HgZn7S7Se [P3m1] / DFT-r2SCAN / formation energy: -0.87 eV/atom
h-MgO [P63/mmc], +0.75% biaxial strain in the (11-20) plane / MACE-MPA-0 (machine-learned potential) / volume: 11.3 Å³/atom [experiment: unstrained MgO (Fm-3m): volume 9.28 Å³/atom (77 K, diffraction)]
trigonal Se [P3121], +0.75% uniaxial strain along [1-100] / r2SCAN+D3(BJ) (remark: doubtful: it relaxed to a cell whose proportions differ from the given one's by over 8%) / lowest optical phonon at the zone centre (negative if imaginary): 105.9 cm⁻¹
SrSnPbTe3 [Imm2] / DFT-PBEsol (remark: without LO-TO splitting) / highest zone-center phonon: 149 cm-1
CaNiCuSi [P63mc] / DFT-r2SCAN / density of states within about 0.2 eV of the Fermi level: 0.376 states/eV per atom
CoMn [Pm-3m] / PBEsol+SOC / magnetic moment: 2.02 μB/atom
PtRhCu2 [Cmmm], on the lattice of PtAgCu2 / LDA+SOC / magnetic moment: 0.00 μB/atom
Rb2Na2SeTe [P4mm], on the lattice of Cs2Na2SeTe / DFT-PBEsol / lowest optical phonon at the zone centre (negative if imaginary): 44.93 cm⁻¹ / mean electronic relative permittivity: 4.178 / long-wavelength refractive index (mean over directions): 2.044